Calculated properties

La₅ZnSn₂ (I4/mcm) / r²SCAN / second-order elastic constant C11: 81.7 GPa / second-order elastic constant C12: 19.4 GPa / second-order elastic constant C13: 37.8 GPa / second-order elastic constant C33: 38.6 GPa / second-order elastic constant C44: 22.9 GPa / second-order elastic constant C66: 21.8 GPa
YAu₃F₁₂ (R3̄c) / r²SCAN / second-order elastic constant C11: 91.4 GPa / second-order elastic constant C12: 37.4 GPa / second-order elastic constant C13: 40.3 GPa / second-order elastic constant C33: 48.9 GPa / second-order elastic constant C44: 14.6 GPa / second-order elastic constant C14: 7.3 GPa
Cu₂C₅NH₄SBr (Pc) / r²SCAN / second-order elastic constant C11: 46.2 GPa / second-order elastic constant C12: 14.5 GPa / second-order elastic constant C13: 17.9 GPa / second-order elastic constant C22: 92.5 GPa / second-order elastic constant C23: 19.2 GPa / second-order elastic constant C33: 28.2 GPa
GaRh₂Se₄ (Fd3̄m) / r²SCAN / second-order elastic constant C11: 103 GPa / second-order elastic constant C12: 66.8 GPa / second-order elastic constant C44: 35.6 GPa
BaYIn (P4/nmm) / r²SCAN / second-order elastic constant C11: 55.2 GPa / second-order elastic constant C12: 7.0 GPa / second-order elastic constant C13: 23.1 GPa / second-order elastic constant C33: 49.4 GPa / second-order elastic constant C44: 11.6 GPa / second-order elastic constant C66: 24.1 GPa
CaSbF₅ (P2₁/c) / r²SCAN / second-order elastic constant C11: 73.9 GPa / second-order elastic constant C12: 55.1 GPa / second-order elastic constant C13: 28.3 GPa / second-order elastic constant C22: 85.2 GPa / second-order elastic constant C23: 33.8 GPa / second-order elastic constant C33: 51.8 GPa
C12H16N6O10 (P-1) / r²SCAN+rVV10 / second-order elastic constant C24: -2.4 GPa / second-order elastic constant C25: -1.5 GPa / second-order elastic constant C26: -33.2 GPa / second-order elastic constant C34: -10.0 GPa / second-order elastic constant C35: -13.3 GPa / second-order elastic constant C36: 1.5 GPa
Y₆ScMg₅ (Immm) / r²SCAN / second-order elastic constant C44: 40.7 GPa / second-order elastic constant C55: 8.6 GPa / second-order elastic constant C66: 41.4 GPa
C8H4Cu3N7 (C2/c) / r²SCAN+rVV10 / second-order elastic constant C46: 6.3 GPa
Co₃RuGa₄ (Pmmm) / r²SCAN / second-order elastic constant C44: 86.6 GPa / second-order elastic constant C55: 117 GPa / second-order elastic constant C66: 123 GPa
YZr3N4 (Cmmm) / r²SCAN / second-order elastic constant C44: 142 GPa / second-order elastic constant C55: 194 GPa / second-order elastic constant C66: 142 GPa
C6H9F6NdO9 (P-1) / r²SCAN+rVV10 / second-order elastic constant C24: 3.1 GPa / second-order elastic constant C25: -1.9 GPa / second-order elastic constant C26: -2.2 GPa / second-order elastic constant C34: -2.1 GPa / second-order elastic constant C35: -1.5 GPa / second-order elastic constant C36: -4.3 GPa
C₄H₈Br₄STe (P1̄) / r²SCAN+rVV10 / second-order elastic constant C44: 5.1 GPa / second-order elastic constant C55: 4.4 GPa / second-order elastic constant C66: 4.0 GPa / second-order elastic constant C14: 0.5 GPa / second-order elastic constant C15: -0.1 GPa / second-order elastic constant C16: -2.5 GPa
Pb₆LaO₇Cl (C2/m) / r²SCAN+rVV10 / second-order elastic constant C11: 43.3 GPa / second-order elastic constant C12: 27.1 GPa / second-order elastic constant C13: 18.1 GPa / second-order elastic constant C22: 93.4 GPa / second-order elastic constant C23: 19.1 GPa / second-order elastic constant C33: 33.3 GPa
B20 CoSi (P2₁3) / r²SCAN / second-order elastic constant C11: 418 GPa / second-order elastic constant C12: 161 GPa / second-order elastic constant C44: 135 GPa [experimental value: C11 345.3 GPa (single crystal, 300 K), C12 133.2 GPa (single crystal, 6.5 K, sound velocities), C44 115.9 GPa (single crystal, 300 K)]
Hf2Nb2Pd (I4/mmm) / r²SCAN / second-order elastic constant C11: 236 GPa / second-order elastic constant C12: 116 GPa / second-order elastic constant C13: 115 GPa / second-order elastic constant C33: 229 GPa / second-order elastic constant C44: 55.2 GPa / second-order elastic constant C66: 58.9 GPa
Ga₂AlCrO₆ (R3) / r²SCAN+U / second-order elastic constant C11: 426 GPa / second-order elastic constant C12: 174 GPa / second-order elastic constant C13: 143 GPa / second-order elastic constant C33: 389 GPa / second-order elastic constant C44: 116 GPa / second-order elastic constant C14: 11.1 GPa
C₁₄H₁₈Ag₂Br₄N₂ (P2₁/c) / r²SCAN+rVV10 / second-order elastic constant C44: 8.1 GPa / second-order elastic constant C55: 4.6 GPa / second-order elastic constant C66: 5.3 GPa / second-order elastic constant C15: 1.8 GPa / second-order elastic constant C25: 1.8 GPa / second-order elastic constant C35: 1.9 GPa
Ag₃NiPd₃O₈ (C2/m) / r²SCAN+U (remark: elastically unstable) / second-order elastic constant C46: 1.4 GPa
Sc3PdAl3Sn2 (P-62m) / r²SCAN / second-order elastic constant C11: 143 GPa / second-order elastic constant C12: 65.3 GPa / second-order elastic constant C13: 62.3 GPa / second-order elastic constant C33: 169 GPa / second-order elastic constant C44: 72.5 GPa
Zr₃IrAu₂Al₃ (P6̄2m) / r²SCAN / second-order elastic constant C11: 233 GPa / second-order elastic constant C12: 98.9 GPa / second-order elastic constant C13: 122 GPa / second-order elastic constant C33: 230 GPa / second-order elastic constant C44: 99.3 GPa
Li₂ReCl₆ (R3̄) / r²SCAN+rVV10 / second-order elastic constant C11: 52.8 GPa / second-order elastic constant C12: 13.3 GPa / second-order elastic constant C13: 6.4 GPa / second-order elastic constant C33: 25.1 GPa / second-order elastic constant C44: 6.1 GPa / second-order elastic constant C14: 0.0 GPa
ZnTe₂O₅ (Pbcn) / r²SCAN / second-order elastic constant C11: 114 GPa / second-order elastic constant C12: 40.2 GPa / second-order elastic constant C13: 61.0 GPa / second-order elastic constant C22: 114 GPa / second-order elastic constant C23: 50.8 GPa / second-order elastic constant C33: 106 GPa
Cs₃Rb₂TlBr₆ (C2/m) / r²SCAN+rVV10 / second-order elastic constant C11: 36.7 GPa / second-order elastic constant C12: 4.6 GPa / second-order elastic constant C13: 6.1 GPa / second-order elastic constant C22: 23.9 GPa / second-order elastic constant C23: 18.2 GPa / second-order elastic constant C33: 22.8 GPa
Cu₇V₆O₁₉ (P1̄) / r²SCAN+U / second-order elastic constant C44: 44.3 GPa / second-order elastic constant C55: 43.6 GPa / second-order elastic constant C66: 34.3 GPa / second-order elastic constant C14: -5.6 GPa / second-order elastic constant C15: -6.0 GPa / second-order elastic constant C16: -8.5 GPa
Pd₆AuIn₂ (C2/m) / r²SCAN (remark: elastically unstable) / second-order elastic constant C46: 42.3 GPa
C₁₆H₁₆N₂O₁₀Zn (P1) / r²SCAN+rVV10 / second-order elastic constant C45: 0.8 GPa / second-order elastic constant C46: 3.1 GPa / second-order elastic constant C56: -1.0 GPa
Ba₂Au₂Al (C2/m) / r²SCAN / second-order elastic constant C11: 30.6 GPa / second-order elastic constant C12: 29.3 GPa / second-order elastic constant C13: 25.1 GPa / second-order elastic constant C22: 63.6 GPa / second-order elastic constant C23: 21.9 GPa / second-order elastic constant C33: 51.3 GPa
NbTe3 (Cmcm) / r²SCAN+rVV10 / second-order elastic constant C44: 9.7 GPa / second-order elastic constant C55: 40.9 GPa / second-order elastic constant C66: 19.5 GPa
Y₃Ni₂Ga₇ (Cmmm) / r²SCAN / second-order elastic constant C44: 47.5 GPa / second-order elastic constant C55: 53.7 GPa / second-order elastic constant C66: 57.7 GPa
PdCu₅Au₂ (I4/mmm) / r²SCAN / second-order elastic constant C11: 259 GPa / second-order elastic constant C12: 99.6 GPa / second-order elastic constant C13: 146 GPa / second-order elastic constant C33: 197 GPa / second-order elastic constant C44: 78.9 GPa / second-order elastic constant C66: 41.1 GPa
body-centered tetragonal NbO₂ (I4₁/a) / r²SCAN / second-order elastic constant C11: 395 GPa / second-order elastic constant C12: 125 GPa / second-order elastic constant C13: 175 GPa / second-order elastic constant C33: 391 GPa / second-order elastic constant C44: 91.6 GPa / second-order elastic constant C66: 55.8 GPa [experimental value: C11 433 GPa (single crystal, 293 K), C12 93 GPa (low-temperature phase (distorted rutile), single crystal, low temperature), C13 171 GPa (low-temperature phase (distorted rutile), single crystal, low temperature), C33 388 GPa (low-temperature phase (distorted rutile), at low temperature), C44 94 GPa (low-temperature phase (distorted rutile), single crystal, low temperature), C66 57 GPa (low-temperature phase (distorted rutile), at low temperature)]